## LuSbO₄ (space group P2/c)
HSE06 results
remark: doubtful
directionally averaged hole effective mass (harmonic mean): 2.738 m0

## CsCuClBr (space group Cmcm)
r²SCAN+D4 results
E_f: -1.39 eV atom⁻¹

## SrZnSi (space group P6₃/mmc)
PBEsol results
electronic density of states near the Fermi level (within about 0.2 eV): 0.243 states/eV per atom

## TiPt₄Al₃ (space group I4/mmm)
MACE-MPA-0 (machine-learned potential) results
atomic volume: 15.1 Å3/atom

## Ti₃AlC (space group Pm3̄m), biaxially strained by +2.4% in the (001) plane
WC results
lowest optical phonon frequency at Γ (imaginary shown as negative): 217.9 cm⁻¹

## RuPt₃ (space group Pm3̄m)
LDA results
E_f: 0.07 eV atom⁻¹

## NaCuHgGeSSe3 (space group P1)
SevenNet-0 (machine-learned potential) results
lowest optical phonon frequency at Γ (imaginary shown as negative): 25.67 cm⁻¹

## TaZn₂Al (space group P4/mmm)
OFR2 results
E_f: -0.19 eV atom⁻¹

## C40 TiSi2 (space group P6222)
r2SCAN results
atomic volume: 14.0 Å3/atom
experiment: TiSi2 (Fddd): volume 14.14 Å³/atom (diffraction)

## ordered Cd₀.₂₅Zn₀.₇₅Se₀.₂₅Te₀.₇₅ (space group Amm2)
PBEsol+D3(BJ) results
atomic volume: 26.9 Å3/atom

## Rb₅AuI₄ (space group I4/mmm)
PBEsol results
bulk modulus K: 11 GPa

## Zn4Bi2IBr (space group I-4)
r2SCAN results
remark: doubtful
directionally averaged hole effective mass (harmonic mean): 0.162 m0

## KGeBi (space group R3m), at the lattice parameters of KGeSb
SG4 results
remark: doubtful: the gap is so narrow that the bands may be crossed or inverted
calculated energy gap: 0.03 eV

## Ba₂CoGa (space group R3m), uniaxial strain ∥ [112̄0]: +1%
HSE06 results
remark: doubtful
average Fermi velocity: 2.598 10⁵ m/s

## La3CAs (space group Pm-3m)
PET-MAD-S 1.6 (machine-learned potential) results
remark: without LO-TO splitting
maximum zone-center phonon frequency (no LO-TO splitting): 228 cm⁻¹

## MnPdCuGe₂ (space group I4̄m2)
LDA results
calculated energy gap: 0.00 eV

## PdNiGeSi (space group Pmn2₁)
PBEsol results
lowest optical phonon frequency at Γ (imaginary shown as negative): 100.3 cm⁻¹
λep: 0.276
conduction-electron mean free path at 300 K: 10.65 nm

## AlB₃P₂Sb₂ (space group Cmm2), under 6 GPa
LDA results
electronic density of states near the Fermi level (within about 0.2 eV): 0.042 states/eV per atom

## Heusler Co2FeSn (space group Fm-3m)
r²SCAN+SOC results
electronic density of states near the Fermi level (within about 0.2 eV): 0.155 states/eV per atom
largest local spin magnetic moment μ_spin: 3.161 Bohr magnetons
magnitude of the largest atomic orbital magnetic moment: 0.049 Bohr magnetons

## Sn₇Ge₆PbSi₂ (space group Pm)
PBEsol results
electronic density of states near the Fermi level (within about 0.4 eV): 0.119 states/eV per atom
ΔH_mix relative to Sn₇Ge₆Si₃ (Pm) and Sn₇Ge₆Pb₃ (Pm): 16.10 meV atom⁻¹

## AgLaCoAl₂ (space group P4/mmm)
PBEsol results
C33: 210.6 GPa
C44: 11.94 GPa
ν_VRH: 0.321

## MgGe2 (space group R-3m)
PBEsol results
atomic volume: 20.7 Å3/atom

## TlSiP (space group R3m)
PBEsol results
lowest optical phonon frequency at Γ (imaginary shown as negative): 29.57 cm⁻¹

## CdPbF₆ (space group R3̄)
optPBE-vdW results
E_f: -2.14 eV atom⁻¹

## LaPtNiZn (space group R3m)
HSE06 results
atomic volume: 19.6 Å3/atom

## ordered Sc₀.₅Al₀.₅N (space group P4/nmm), under 4.5 GPa
HSE06 results
calculated energy gap: 1.24 eV

## Bi₂TlO₄F (space group C2/m)
SevenNet-0 (machine-learned potential) results
remark: without LO-TO splitting
maximum zone-center phonon frequency (no LO-TO splitting): 472 cm⁻¹

## ordered Sc₀.₈₇₅In₀.₁₂₅N (space group I4/mmm)
TASK results
electron effective mass: 0.31 m0

## NaBC (space group P6₃/mmc), biaxially strained by +3% in the (0001) plane
LDA results
lowest optical phonon frequency at Γ (imaginary shown as negative): 159.7 cm⁻¹
orientationally averaged electronic relative permittivity εr,∞: 9.058
mean long-wavelength refractive index: 3.010

## BaPt3Ag2 (space group P6/mmm)
LDA results
remark: doubtful: it includes the strain energy of another functional's geometry
E_f: -0.35 eV atom⁻¹

## CdZnI3Br (space group P1)
r²SCAN+D3(BJ) results
electron effective mass: 0.40 m0

## Sn₂Ge₃C (space group P3m1), biaxially strained by +2.4% in the (101̄0) plane
MACE-MPA-0 (machine-learned potential) results
remark: without LO-TO splitting
maximum zone-center phonon frequency (no LO-TO splitting): 449 cm⁻¹